DFT results

We ran PBE on a neutral missing B atom in BC2As [Pmm2, #25] ((100) biaxial strain ε = +1%, 32-atom cell, relative to the pure elements) (remark: doubtful: it includes the strain energy of another functional's geometry) and found that its ΔE_f is 0.91 eV.
When PtCuTeS [I-4m2, #119] is calculated with PBEsol, the N(E) within ~0.4 eV of E_F is 0.516 states/eV per atom.
We ran r2SCAN+D3(BJ) on Br substituting for Se (next to 3 Ga) in InGaSe2 [P63mc] (under -1.5% of biaxial strain in the (0001) plane, 6.25% Br) (remark: doubtful) and found that its net spin magnetization integrated over the cell is 0.465 Bohr magnetons and its largest single-site spin moment (m_max) is 0.037 Bohr magnetons.
We ran PET-OMat-S (machine-learned potential) on a neutral missing P atom in a sheet of Cu2WP2Cl2 (28-atom supercell, referenced to the pure elements) (remark: doubtful: it relaxed to a cell whose proportions differ from the given one's by over 8%) and found that its ΔE_f is 1.61 eV.
When Y2Cl3 (C2/m) is measured, the optical gap is 1.14 eV (at room temperature, from optical reflectance, on a pressed powder). We ran HSE06@PBE on Y2Cl3 [C2/m, #12] and found that its calculated bandgap is 1.27 eV.
When the (100) surface of TiPtSi2 [Pmn21] (8.0 Å film) is calculated with LDA, the workfunction is 4.63 eV.
When BaPb3 [R-3m] is calculated with r²SCAN, the V/N is 34.3 Å³ per atom.
When a (001) film of Mn2Fe3 (about 13 Å thick ({310} on the underlying cubic axes), with Ti for the outermost Mn) is calculated with r²SCAN (remark: doubtful), the calculated bandgap is 0.00 eV.
We ran PBE on a Zr atom occupying a Nb lattice site in C15 NbCo2 (1/8 substitution) and found that its substitution energy E_sub is -0.45 eV.
We ran rVV10 on Ti4PdPt3Si4 [P-43m, #215] (remark: doubtful: it includes the strain energy of another functional's geometry) and found that its enthalpy of formation is -0.76 eV per atom.
We ran r2SCAN+D3(BJ)-ATM on a F atom occupying an O lattice site (site 2 of 4) in HfZr2TiO8 [P2, #3] (1/32 substitution) (remark: doubtful: it includes the strain energy of another functional's geometry) and found that its substitution energy E_sub is 0.40 eV.
We ran PET-OMat-S (machine-learned potential) on a neutral missing Hf atom in HfTiNbN3 [Imm2, #44] (30-atom supercell, referenced to the pure elements) and found that its ΔE_f is 2.33 eV.